Calculated properties

rutile germanium dioxide(110) (P4<sub>2</sub>/mnm), 12.5 Å film | DFT (PBEsol) | E<sub>vac</sub> − E<sub>CBM</sub> 6.39 eV
Si (C2/m), (001) surface, 11.0 Å film, hydrogen-capped | DFT (PBEsol) | E<sub>vac</sub> − E<sub>CBM</sub> 4.00 eV
2H-lead iodide, isolated sheet, 1 layer | r²SCAN+rVV10 | E<sub>vac</sub> − E<sub>CBM</sub> 3.64 eV
indium gallium sulfide (In<sub>5</sub>GaS<sub>6</sub>), isolated sheet | r2SCAN meta-GGA (remark: doubtful) | E<sub>vac</sub> − E<sub>CBM</sub> 4.38 eV
AlN (F-43m), (110) surface, 4.6 Å film | r2SCAN meta-GGA | E<sub>vac</sub> − E<sub>CBM</sub> 3.33 eV [experiment: AlN (wurtzite, P63mc): electron affinity = 1.9 eV (298 K)]
monoclinic NaGeI<sub>3</sub> (P2<sub>1</sub>/m), isolated sheet, 2 layers | DFT-LDA | E<sub>vac</sub> − E<sub>CBM</sub> 3.66 eV
C (carbon), P<sub>C</sub> defect in a sheet, 12.5% P | revTPSS | E<sub>vac</sub> − E<sub>CBM</sub> 4.38 eV
half-Heusler BiCoZr(110), 8.8 Å film | r2SCAN meta-GGA | E<sub>vac</sub> − E<sub>CBM</sub> 3.75 eV
zinc lead oxide (ZnPbO<sub>2</sub>), isolated sheet | DFT (PBE) (remark: doubtful) | E<sub>vac</sub> − E<sub>CBM</sub> 2.22 eV
CdZnSSe (P3m1), (11-20) surface, 6.1 Å film | DFT (PBE) | E<sub>vac</sub> − E<sub>CBM</sub> 3.80 eV
ordered In0.25Ga0.25Al0.5Sb (010) (Cm, no. 8), 11.0 Å film | rSCAN | E<sub>vac</sub> − E<sub>CBM</sub> 4.14 eV
monoclinic Ru<sub>2</sub>Sb<sub>2</sub>TeS(001) (P2<sub>1</sub>), 12.0 Å film | HSE06 hybrid DFT | E<sub>vac</sub> − E<sub>CBM</sub> 4.07 eV
orthorhombic germanium monosulfide, isolated sheet, 1 layer | rev-vdW-DF2 | E<sub>vac</sub> − E<sub>CBM</sub> 3.53 eV [experiment: GeS (Pnma): electron affinity = 4.11 eV (photoemission ionisation energy minus band gap)]
w-BN (P63mc), (10-10) surface, 6.6 Å film | DFT (PBEsol) | E<sub>vac</sub> − E<sub>CBM</sub> 1.33 eV [experiment: BN (cubic, F-43m): electron affinity = -0.3 eV]
Mo2S3Te, sheet | RPBE (remark: doubtful) | E<sub>vac</sub> − E<sub>CBM</sub> 4.46 eV
tetragonal aluminum gallium nitride (AlGaN<sub>2</sub>) (P-4m2), (100) facet, 11.0 Å film | PBE+D3(BJ) | E<sub>vac</sub> − E<sub>CBM</sub> 3.55 eV
antifluorite magnesium silicide(110), 8.9 Å film | PBE+D3(BJ) | E<sub>vac</sub> − E<sub>CBM</sub> 3.27 eV
sinoite (disilicon dinitride oxide), (010) facet, 8.3 Å film | vdW-DF-cx | E<sub>vac</sub> − E<sub>CBM</sub> 3.74 eV
rhombohedral GaInSeTe (R3m), isolated sheet, 1 layer | PBE+D3(BJ) (remark: doubtful) | E<sub>vac</sub> − E<sub>CBM</sub> 4.45 eV
ZnGePAs (R3m), (11-20) surface, 8.0 Å film | DFT (PBE) | E<sub>vac</sub> − E<sub>CBM</sub> 4.66 eV
orthorhombic TaLaN<sub>2</sub>O(110) (Fmmm), 8.4 Å film | WC | E<sub>vac</sub> − E<sub>CBM</sub> 3.47 eV
stishovite (SiO2) (P42/mnm), (110) surface, 11.9 Å film | DFT-LDA | E<sub>vac</sub> − E<sub>CBM</sub> 4.29 eV [experiment: SiO2 (phase not stated): electron affinity = 0.9 eV]
rhombohedral AlInPSb(11-20) (R3m), 10.8 Å film | PW91 | E<sub>vac</sub> − E<sub>CBM</sub> 4.06 eV
trigonal GaAl<sub>2</sub>P<sub>2</sub>As(11-20) (P3m1), 3.9 Å film | PW91 | E<sub>vac</sub> − E<sub>CBM</sub> 3.77 eV